Computed values

formula & space group & case & functional & remark & result & expt. \\
\hline
ordered GeS$_{1.75}$Se$_{0.25}$ & P3m1 & +1% equibiaxial strain in (0001) & MACE-MPA-0+D3(BJ) (machine-learned potential) & - & energy relative to the unstrained cell 2.322 meV/atom; mean in-plane stress, positive in tension 1.819 GPa & - \\
2H-SnS$_{2}$ & - & +0.5% equibiaxial strain in (0001) & PBE+D3(BJ) & - & energy relative to the unstrained cell 0.442 meV/atom; mean in-plane stress, positive in tension 0.718 GPa & - \\
Al$_{5}$BN$_{3}$P$_{3}$ & Cm & 3 GPa & PBEsol & doubtful & density of states within about 0.4 eV of the Fermi level 0.081 states/eV per atom & - \\
AlN & P6$_{3}$/mmc & +1.5% [11-20] uniaxial strain & PBEsol+D3 & - & volume 8.5 Å³ per atom & unstrained AlN (P63mc): volume = 10.43 Å³/atom (diffraction) \\
V4InC3 & P63/mmc & +3% biaxial strain in the (0001) plane & PET-OMAD-S (machine-learned potential) & - & energy relative to the unstrained cell 20.47 meV/atom; mean in-plane stress, positive in tension 10.03 GPa & - \\
In$_{4}$Al$_{2}$P$_{5}$Sb & Cm & - & revTPSS & doubtful: it includes the strain energy of another functional's geometry & formation energy -0.19 eV per atom & - \\
ordered SnGe$_{0.5}$Si$_{1.5}$N$_{4}$ & C2 & -1.6% equibiaxial strain in (001) & PBE & - & calculated smallest direct gap 1.927 eV & - \\
fluorite-type CoSi2 & Fm-3m & +2% uniaxial strain along [111], other dimensions held & SevenNet-0 (machine-learned potential) & without LO-TO splitting & highest zone-center phonon frequency 297 cm⁻¹ & - \\